Computed values

Task: estimate the r2SCAN+D4 result for tetragonal Mo$_{5}$Si$_{3}$.
Answer: formation energy -0.43 eV per atom
Experimentally, Mo5Si3 (I4/mcm) has a formation enthalpy of -309.8 kJ/mol (tetragonal).

Task: estimate the optB86b-vdW result for Y3Ga5O12 (Ia-3d).
Answer: formation energy -2.72 eV per atom

Task: estimate the BLYP result for beta′-AlNi$_{2}$Ti.
Answer: formation energy -0.63 eV per atom

Task: estimate the LAK result for antiferroelectric orthorhombic HfO$_{3}$Pb.
Answer: formation energy -2.83 eV per atom

Q: What does rVV10 give for AlV4S8 (F-43m)?
A: The formation energy is -1.04 eV per atom.

Q: What does MACE-MPA-0 (a learned potential that was trained on PBE), at its own relaxed structure and not DFT's give for CdCl$_{2}$ (R-3m)?
A: The formation energy is -1.09 eV per atom.
In experiments on CdCl2 (R-3m), the formation enthalpy is -391.5 kJ/mol (C19, 298.15 K).

Q: What does r2SCAN+D4 give for MnWO4 (P2/c)?
A: The formation energy is -2.35 eV per atom.
Experimentally, it has a formation enthalpy of -1305 kJ/mol, or -2.254 eV/atom (monoclinic, 298 K).

Q: What does r2SCAN+D3 give for Ba$_{2}$O$_{18}$Te$_{3}$V$_{4}$ (C2/c)?
A: The formation energy is -2.27 eV per atom.

Q: What does optB88-vdW give for T′-neodymium cuprate (I4/mmm, #139)?
A: The formation energy is -2.83 eV per atom.

Task: estimate the DFT (PBE) result for almandine (Al$_{2}$Fe$_{3}$O$_{12}$Si$_{3}$).
Answer: formation energy -2.20 eV per atom
In the lab, Al2Fe3O12Si3 (Ia-3d) shows a formation enthalpy of -5264.7 kJ/mol, or -2.7282 eV/atom (almandine, 298 K).

Q: What does SCAN give for spinel CdIn$_{2}$O$_{4}$ (Fd-3m)?
A: The formation energy is -1.68 eV per atom.

Q: What does RPBE give for Na2W2O7 (Cmce)?
A: The formation energy is -2.10 eV per atom.
Measurements on Na2W2O7 (Cmce) find a formation enthalpy of -574.8 kcal/mol (298 K).

Q: What does rVV10 give for Ru$_{2}$Si$_{3}$ (Pbcn)?
A: The formation energy is -0.48 eV per atom.

Q: What does LAK give for Co$_{3}$O$_{4}$ (Fd-3m)?
A: The formation energy is -1.52 eV per atom.
When it is measured, the formation enthalpy is -880.7 kJ/mol (298 K).

Q: What does DFT (r2SCAN) give for C$_{2}$CeNi (Amm2)?
A: The formation energy is -0.34 eV per atom.

Q: What does RPBE give for vulcanite CuTe (remark: it relaxed far from the starting structure)?
A: The formation energy is -0.08 eV per atom.
Experiment gives it a formation enthalpy of -23.19 kJ/mol (powder, 298 K, high-speed emf).

Q: What does r2SCAN+rVV10 give for CsCl-type BrTl (Pm-3m)?
A: The formation energy is -0.95 eV per atom.
In experiments on it, the formation enthalpy is -41.9 kcal/mol (298 K).

Q: What does RPBE give for cubic BH$_{4}$Rb (F-43m)?
A: The formation energy is -0.37 eV per atom.
In experiments on BH4Rb (Fm-3m), the formation enthalpy is -246 kJ/mol (298 K).

Task: estimate the MACE-MPA-0 (a learned potential that was trained on PBE), at its own relaxed structure and not DFT's result for IrSn$_{2}$ (Fm-3m).
Answer: formation energy -0.29 eV per atom

Q: What does PBE+D3 give for B31 NiSi?
A: The formation energy is -0.58 eV per atom.
Experiment gives it a formation enthalpy of -89.6 kJ/mol (298 K).

Q: What does vdW-DF2 give for alpha-AsMn?
A: The formation energy is -0.14 eV per atom.
Experimentally, it has a formation enthalpy of -59 kJ/mol, or -0.306 eV/atom (single crystal, 298.15 K).

Task: estimate the vdW-DF-cx result for monoclinic CsH$_{2}$O$_{4}$P (P2$_{1}$/m).
Answer: formation energy -1.89 eV per atom
As measured, CsH2O4P (P21/m) has a formation enthalpy of -374 kcal/mol (298 K).

Q: What does revPBE+D3 give for Ba2TiGe2O8 (Cmm2)?
A: The formation energy is -2.43 eV per atom.

Q: What does r2SCAN+D3 give for IrSe$_{2}$ (Pnma)?
A: The formation energy is -0.42 eV per atom.

Task: estimate the DFT (r2SCAN) result for NaLiHSiB$_3$O$_8$ (P2$_1$/c).
Answer: formation energy -2.51 eV per atom

Q: What does B3LYP give for rhombohedral BiFeO$_{3}$ (R3c)?
A: The formation energy is -1.45 eV per atom.

Task: estimate the revTPSS result for orthorhombic perovskite AgNbO$_{3}$ (Pbcm).
Answer: formation energy -1.82 eV per atom

Q: What does hybrid DFT (HSE06) give for spherocobaltite (CCoO$_{3}$)?
A: The formation energy is -1.53 eV per atom.
Experiment gives CCoO3 (R-3c) a formation enthalpy of -713 kJ/mol (298 K).

Q: What does MS2 give for CO$_{3}$Rb$_{2}$ (P2$_{1}$/c)?
A: The formation energy is -1.76 eV per atom.
As measured, CO3Rb2 (P21/c) has a formation enthalpy of -1136 kJ/mol, or -1.9623 eV/atom (298 K).

Task: estimate the r2SCANh result for Bi$_{2}$CdS$_{4}$ (C2/m).
Answer: formation energy -0.53 eV per atom

Task: estimate the rev-vdW-DF2 result for gamma-Ge$_{3}$N$_{4}$ (Fd-3m).
Answer: formation energy -0.06 eV per atom
When Ge3N4 (phase not stated) is measured, the formation enthalpy is -61.9 kJ/mol, or -0.0917 eV/atom (298 K).

Q: What does DFT (r2SCAN) give for X2 phase O$_{5}$SiY$_{2}$?
A: The formation energy is -3.66 eV per atom.
In the lab, it shows a formation enthalpy of -2868 kJ/mol (high-temperature drop solution calorimetry).